Simulation summary

Task: estimate the DFT (PBEsol) result for HfPtSi (F-43m) (+1.2% biaxial strain in the (001) plane).
Answer: ν (Hill average) 0.317, longitudinal wave speed cL in a polycrystal 4.645 km/s, S-wave velocity of the polycrystalline material 2.403 km/s and Debye temperature from elastic constants 302.5 K

Task: estimate the DFT (PBE) result for calcium dibromide (Fm-3m, #225).
Answer: average volume per atom 30.2 Å^3/atom
As measured, CaBr2 (Pnnm) has a volume of 32.74 Å³/atom (diffraction).

Task: estimate the HSE06@PBE result for BaCd2P2 (P-3m1, #164).
Answer: computed band-gap energy 1.50 eV
In the lab, it shows a band gap of 1.46 eV (powder, photoluminescence).

Task: estimate the r2SCAN meta-GGA result for rock-salt KBr (Fm-3m).
Answer: CBM effective mass 0.39 mₑ
In the lab, KBr (Fm-3m) shows an electron mass of 0.7 m_e (polaron mass, low temperature, cyclotron resonance).